compound, symmetry, system, experimental value, functional, remark, computed band-gap energy [eV]
HfReS2Se2, P-6m2, +1.2% biaxial strain in the (0001) plane, -, rev-vdW-DF2, -, 0.00
Hf2Zr3O10, R-3m, +3% biaxial strain in the (0001) plane, -, TPSS, -, 3.56
O6 Si2 Sn1, C222, -, -, PBE, -, 3.35
Ga1 N2 Sc1, R-3m, on the lattice of ScAlN2, -, PBEsol, -, 1.27
Ta3NbO10, Amm2, +1.5% uniaxial strain along [100], -, HSE06, -, 4.11
CsRbCl2, P4/mmm, -, -, AM05, -, 4.87
Ga1 Li1 S2, P21, "+3.6% uniaxial strain along [100], other dimensions held", "Ga1 Li1 S2 (Pna21): optical gap 4.02 eV (at 80 K, from a Tauc plot of absorption, on a single crystal)", HSE06@PBE, -, 3.31
Al1 O4 Ta1, I-4m2, -, -, r²SCAN, -, 2.72
Cd2AsCl, P3m1, at 1.5 GPa, -, HSE06, -, 0.00
Mg1 S1 Se1 Zn1, P3m1, -, -, HSE06@PBE, -, 2.84
Al3 As2 P1, P3m1, at 1 GPa, -, PBE+D3(BJ), -, 1.35
orthorhombic perovskite MgGeO3, -, "+1% biaxial strain in the (001) plane, other dimensions held", "unstrained MgGeO3 (Pbca): optical gap 5.68 eV (polycrystal, 295 K, diffuse reflectance)", HSE06@PBE, -, 4.44
Mo1 Se1 Te1, P-3m1, +1% biaxial strain in the (0001) plane, -, LDA, -, 0.35
Al1 N2 Sc1, P4/mmm, +3% shear strain between [100] and [001], -, GW (G₀W₀@PBE), -, 1.71
In3Al5As8, P3m1, -, -, HSE06@PBE, -, 1.28
Na3 S4 Ta1, I-43m, -, -, PBEsol, -, 2.13
C1 O2 Ti2, I-4m2, at 8 GPa, -, PBE, -, 0.76
Fe3Sn, Fm-3m, spins ferromagnetic, -, PBE, -, 0.00
S4 Te1 Zn5, R3m, -, -, PBEsol, doubtful: the gap is so narrow that the bands may be crossed or inverted, 0.12
Nb1 O5 Ta1, Pm, -, -, PBE, -, 1.80
Ga1 O6 Sc3, R3, -, -, rev-vdW-DF2, -, 4.27
Ca2 N2 Zn1, I4/mmm, +1.2% uniaxial strain along [110], "unstrained Ca2 N2 Zn1 (crystalline Ca2 N2 Zn1, I4/mmm): band gap 1.6 eV (powder)", HSE06@PBE, -, 1.81
Al1 Ga2 In1 O6, R3, +0.5% biaxial strain in the (0001) plane, -, PBE, -, 2.29
Ge5 Si4 Sn1, Cm, -, -, HSE06@PBE, -, 0.87